Within PBEsol, MnFePtCo [Pmmm] (-1% biaxial strain in the (100) plane) is found to have a lattice parameter a of 3.617 angstrom, a lattice parameter b of 3.624 angstrom, a unit-cell edge length c of 7.246 angstrom, a crystal density of 12.76 g/cm³, an average nearest-neighbor distance ⟨dNN⟩ of 2.560 angstrom and a shortest bond length from Mn to its first coordination sphere of 2.559 angstrom.
Al6P2As3Sb [Cm] (+1.6% uniaxial strain along [001]) was studied in PBE, where its harmonic average of the effective mass of holes over crystal directions equals 0.282 m_0, its strain-induced change in total energy equals 2.413 meV/atom and its stress along the uniaxial loading direction (positive for tension) equals 2.049 GPa.
As measured, Hg1 Te1 (F-43m) at ambient pressure has a = 6.453 Å and a density of 8.17 g/cm³. cubic Hg1 Te1 [F4̄3m] (pressure: 3 GPa) was studied in PBE, where its lattice parameter a equals 6.487 angstrom, its crystal density equals 7.985 g/cm³, its average nearest-neighbor distance ⟨dNN⟩ equals 2.809 angstrom, its shortest bond length from Hg to its first coordination sphere equals 2.809 angstrom, its maximum first-shell bond length around mercury equals 2.809 angstrom and its relative change in volume ΔV/V0 equals -6.923 %.
As measured, unstrained Ba2 Ca1 O6 W1 (I4/m) has a volume of 14.76 Å³/atom (diffraction). Within PET-OMAD-S (machine-learned potential), tetragonal Ba2 Ca1 O6 W1 [I4/m] (-1.2% isotropic strain within the (110) plane) is found to have a volume of 14 Å³/atom.
Within PBE, rhombohedral Cd3 Hg2 Te5 [R3m] (under biaxial strain of +2% in the (100) plane, other dimensions fixed) is found to have an average nearest-neighbor distance ⟨dNN⟩ of 2.901 angstrom, a shortest bond length from Cd to its first coordination sphere of 2.898 angstrom and a maximum first-shell bond length around cadmium of 2.915 angstrom.
monoclinic Nb1 Pt1 S4 [P2/m] (pressure: 1 GPa) was studied in PBE+D3(BJ), where its volume equals 18 Å³/atom.
Within RPBE, TiSi3O8 [C2] (remark: doubtful: it includes the strain energy of another functional's geometry) is found to have a heat of formation of -2.7 eV atom⁻¹.
Within r2SCAN, tetragonal H1 V2 [I4₁/amd] (under biaxial strain of -3% in the (001) plane, other dimensions fixed) is found to have an average nearest-neighbor distance ⟨dNN⟩ of 1.788 angstrom, a shortest bond length from V to its first coordination sphere of 1.788 angstrom and a maximum first-shell bond length around vanadium of 1.788 angstrom.
cubic Hf1 O6 Sn1 Sr2 [Fm3̄m] was studied in PBEsol, where its volume equals 14 Å³/atom.
Within PBEsol, tetragonal Cd1 Cs1 N2 Y1 [P4̄m2] (remark: doubtful: the gap is so narrow that the bands may be inverted) is found to have an electron effective mass m* of 0.23 m_0.
Li2NiSiO4 [Fmm2] was studied in PBEsol, where its magnetic moment per atom equals 0.0 μB per atom.
Within MACE-MPA-0 (machine-learned potential), KFe2S6 [Fd-3m] (at 8 GPa) (remark: not the ground state) is found to have a volume of 18 Å³/atom.
CuCo2Te4 [Fd-3m] was studied in MACE-MPA-0 (machine-learned potential), where its volume equals 22 Å³/atom.
A nanosheet of Hf1 Se8 Sn2 Zr1 (+2.4% in-plane uniaxial strain perpendicular to the shortest lattice vector) was studied in HSE03 (remark: doubtful: the step to a band edge, which was taken from another method's bands, may not hold here), where its calculated electronic band gap equals 0.0 eV.
monoclinic Co1 Ni2 Pt1 Si4 [Pm] was studied in PBEsol (remark: doubtful: it includes the strain energy of another functional's geometry), where its heat of formation equals -0.6 eV atom⁻¹.
monoclinic Mo2 N4 W1 Zr1 [P2/m] (ε = +3% along [010], all other strain components zero) was studied in LAK, where its density of states N(E) averaged over approximately EF ± 0.2 eV equals 0.459 states/eV per atom.